Q: What does MACE-MPA-0 (machine-learned potential) give for Mo2CrN3 [R-3]?
A: The shear modulus (Hill average) is 193.7 GPa, the Young's modulus (Hill average) is 500.9 GPa, the elastic constant C11 is 623.7 GPa, the elastic constant C12 is 260.6 GPa, the elastic constant C13 is 277.7 GPa and the elastic constant C33 is 779.0 GPa.

Task: estimate the GGA-PBE result for CoAu2In3 [P3m1].
Answer: spin polarisation near the Fermi level -33.98 % and largest spin moment on one atom 1.497 μB

Q: What does PET-OMat-S (machine-learned potential) give for M'-GdTaO4 (ε_biax = +2% in the (001) plane)?
A: The volume is 13 Å³ per atom.
In the lab, unstrained GdTaO4 (P2/c) shows a volume of 12.61 Å³/atom (diffraction).

Q: What does PET-OMat-S (machine-learned potential) give for a two-dimensional structure of SnCdSSe (in-plane εxx = εyy = +0.8%)?
A: The energy relative to the unstrained cell is 0.429 meV/atom and the mean in-plane stress, positive in tension is 0.175 N/m.

Q: What does revTPSS give for Mg10TlIn [C2]?
A: The calculated band gap is 0.0 eV.

Task: estimate the DFT-LDA result for a sheet of PtSe2 (+2% uniaxial strain in its plane, at right angles to a shortest lattice vector).
Answer: energy relative to the unstrained cell 3.253 meV/atom and uniaxial stress, positive in tension 1.331 N/m

Task: estimate the r2SCAN+rVV10 result for HfSnS4 [P-3m1].
Answer: shear modulus (Hill average) 25.32 GPa, Young's modulus (Hill average) 62.21 GPa, elastic constant C11 147.1 GPa, elastic constant C12 33.62 GPa and elastic constant C13 9.94 GPa

Task: estimate the GGA-PBEsol result for ScIn3O6 [R3] (-3% uniaxial strain along [0001]).
Answer: volume 12 Å³ per atom

Q: What does GGA-PBEsol give for Ge3Si3N8 [P-6] (+1.5% biaxial strain in the (0001) plane, other dimensions held)?
A: The calculated smallest direct gap is 2.605 eV.

Q: What does GGA-PBEsol give for Zr5CuSn3 [P63/mcm]?
A: The energy of formation is -0.6 eV per atom.

Task: estimate the GGA-PBEsol result for zinc blende AlP [F-43m] (ε_biax = +1% in the (001) plane).
Answer: density 2.331 g/cm³, mean distance to the nearest neighbour 2.376 Å, shortest distance from P to its first shell of neighbours 2.376 Å, longest distance from P to its first shell of neighbours 2.376 Å and strain normal to the (001) plane -1.046 %
Experimentally, unstrained AlP (cubic, F-43m) has a density of 2.4 g/cm³ (300 K).

Q: What does DFT-LDA give for YScAl2N4 [P2/m] (remark: without LO-TO splitting)?
A: The top optical phonon is 692 cm⁻¹.

Task: estimate the PBE+D3(BJ) result for HfZrSe4 [C2/m] (-3% [100] uniaxial strain).
Answer: volume 24 Å³ per atom

Task: estimate the GGA-PBE result for a two-dimensional structure of ZrTi3Te4P2 (in-plane εxx = εyy = +1.5%).
Answer: calculated band gap 0.0 eV

Task: estimate the PBEsol+D3(BJ) result for CuZnSn2O6 [R3] (remark: doubtful: it includes the strain energy of another functional's geometry).
Answer: energy of formation -1.4 eV per atom

Q: What does GGA-PBE give for CrP [I4/mmm]?
A: The net moment is 0.0 μB per atom.

Task: estimate the DFT-LDA result for simple cubic As.
Answer: transverse speed of sound in a polycrystal 2.550 km/s and elastic Debye temperature 313.6 K
Experiment gives As (rhombohedral, R-3m) a Debye temperature of 285 K (mean value).

Q: What does GGA-PBEsol give for HfWTi2O8 [Cm] (+3% [010] uniaxial strain)?
A: The density of states within about 0.4 eV of the Fermi level is 0.318 states/eV per atom, the energy relative to the unstrained cell is 10.13 meV/atom and the uniaxial stress, positive in tension is 8.881 GPa.

Q: What does GGA-PBE give for SrAl2Ge2 [P-3m1] (fixed SrAl2Si2 cell)?
A: The density of states within about 0.2 eV of the Fermi level is 0.111 states/eV per atom, the Drude plasma energy (mean over directions) is 1.611 eV, the Drude plasma energy (in the basal plane) is 1.845 eV, the Drude plasma energy (along c) is 0.988 eV, the resistivity times mean free path, ρλ (mean over directions) is 92.47 10⁻¹⁶ Ω m² and the resistivity times mean free path, ρλ (in the basal plane) is 72.95 10⁻¹⁶ Ω m².

Task: estimate the HSE06 hybrid DFT result for Cd5S2SeTe2 [R3m] (-1.5% [0001] uniaxial strain).
Answer: calculated band gap 0.9 eV

Q: What does GGA-PBEsol give for MoN [P63mc]?
A: The bulk modulus is 280 GPa.
Experimentally, MoN (hexagonal delta, P63mc) has a bulk modulus of 335 GPa (powder, synchrotron XRD in diamond-anvil cell).

Task: estimate the PET-OMAD-S (machine-learned potential) result for HfWO5 [Pm] (+1% biaxial strain in the (001) plane).
Answer: volume 14 Å³ per atom

Q: What does GGA-PBEsol give for MoIr [P-6m2]?
A: The density is 16.49 g/cm³, the mean distance to the nearest neighbour is 2.727 Å, the lattice constant a is 2.748 Å, the lattice constant c is 4.437 Å and the mean distance from the Ir site to its 12 nearest neighbours is 2.738 Å.

Task: estimate the PET-OMat-S (machine-learned potential) result for HfSnO4 [Pmn21] (20 GPa).
Answer: volume 11 Å³ per atom

Q: What does GLLB-SC give for CsAgO [I4/mmm]?
A: The calculated smallest direct gap is 3.612 eV.

Task: estimate the vdW-DF2 result for PdCd3 [Pm-3m].
Answer: lowest optical phonon at the zone centre (negative if imaginary) 71.43 cm⁻¹

Q: What does GGA-PBE give for Ag5CuSn2 [Pmm2] (-3% biaxial strain in the (100) plane)?
A: The volume is 18 Å³ per atom.

Q: What does PET-OMat-S (machine-learned potential) give for CdSnS2 [R-3m]?
A: The elastic constant C44 is 23.62 GPa, the Poisson's ratio (Hill average) is 0.337, the longitudinal speed of sound in a polycrystal is 4.118 km/s, the transverse speed of sound in a polycrystal is 2.043 km/s and the elastic Debye temperature is 240.1 K.

Q: What does AM05 give for K2NaScF6 [P4/mmm] (P4/mmm order with 33% unlike pairs)?
A: The energy relative to the Fm-3m order is 91.06 meV/atom.

Q: What does GGA-PBEsol give for Au3PdSn4 [P-3m1]?
A: The density is 11.24 g/cm³, the mean distance to the nearest neighbour is 2.777 Å, the lattice constant a is 4.235 Å, the lattice constant c is 11.15 Å and the mean distance from the Pd site to its 8 nearest neighbours is 2.754 Å.

Task: estimate the GGA-PBEsol result for NaYOS [Pmm2].
Answer: elastic Debye temperature 186.2 K

Task: estimate the GFN1-xTB (tight binding) result for SiGe7 [Pmm2] (remark: doubtful: the gap is so narrow that the bands may be crossed or inverted).
Answer: calculated band gap 0.1 eV